Q: What does GGA-PBEsol give for Mg3Y6Al2In in Immm?
A: The bulk modulus is 58 GPa.

Task: estimate the DFT-LDA result for ScGaAl2N4 in No. 6.
Answer: electron effective mass 0.29 m_e

Task: estimate the r²SCAN result for LuNiZn4 in No. 187.
Answer: density 8.962 g/cm³, mean distance to the nearest neighbour 2.570 Å, lattice constant a 5.053 Å, lattice constant c 4.149 Å and mean distance from the Lu site to its 18 nearest neighbours 3.152 Å

Q: What does LDA (VWN) give for Y2GaC in No. 166?
A: The density of states within about 0.2 eV of the Fermi level is 0.889 states/eV per atom and the mean Fermi velocity is 2.917 10⁵ m/s.

Task: estimate the GGA-PBEsol result for Ta2SiP in No. 99.
Answer: volume 15.2 Å³/atom

Q: What does HSE give for HfGaAl2 in No. 123 (remark: doubtful)?
A: The mean Fermi velocity is 7.710 10⁵ m/s.

Task: estimate the PET-OMat-S (machine-learned potential) result for Pt4I3Br5 in No. 1.
Answer: shear modulus (Hill average) 2.56 GPa, Young's modulus (Hill average) 6.27 GPa, highest zone-centre vibration of the computed cell 226.3 cm⁻¹, energy of mixing from PtI2 and PtBr2 in the P21/c structure 3.721 meV/atom, Poisson's ratio (Hill average) 0.226 and longitudinal speed of sound in a polycrystal 1.098 km/s

Q: What does optPBE-vdW give for MgZrBi in No. 129?
A: The density of states within about 0.4 eV of the Fermi level is 0.453 states/eV per atom.

Task: estimate the r²SCAN result for baddeleyite-type TaNO ((010) plane strained biaxially by +1.6%, remaining dimensions unchanged) (remark: without LO-TO splitting).
Answer: highest zone-center phonon 820 cm-1
As measured, unstrained TaNO (P21/c) has a highest zone-centre phonon of 835 cm⁻¹ (powder, Raman at ambient conditions).

Q: What does SevenNet-l3i5 (machine-learned potential) give for SrCd2As2O8 in R-3?
A: The elastic constant C44 is 25.91 GPa, the highest zone-centre vibration of the computed cell is 841.7 cm⁻¹, the Poisson's ratio (Hill average) is 0.408, the longitudinal speed of sound in a polycrystal is 3.877 km/s, the transverse speed of sound in a polycrystal is 1.527 km/s and the elastic Debye temperature is 216.0 K.

Q: What does PBEsol+D3 give for LiInSe2 in No. 166?
A: The formation energy is -0.92 eV/atom.

Task: estimate the HSE result for Nb2ZrC3 in No. 71.
Answer: density of states within about 0.2 eV of the Fermi level 0.262 states/eV per atom

Q: What does DFT-LDA give for CuAsSe in No. 164?
A: The volume is 21.3 Å³/atom.
In the lab, CuAsSe (Pbcn) shows a volume of 21.29 Å³/atom (diffraction).

Q: What does GGA-PBEsol give for InAl2AsSb2 in No. 156 (using the InGa2AsSb2 cell parameters) (remark: without LO-TO splitting)?
A: The highest zone-center phonon is 325 cm-1.

Task: estimate the DFT-LDA result for BeRuTi2 in No. 123 (remark: doubtful: it includes the strain energy of another functional's geometry).
Answer: energy of mixing from BeTi and RuTi in the Pm-3m structure 49.86 meV/atom

Q: What does HSE give for Ca3Ta2O8 in No. 166?
A: The calculated band gap is 5.70 eV.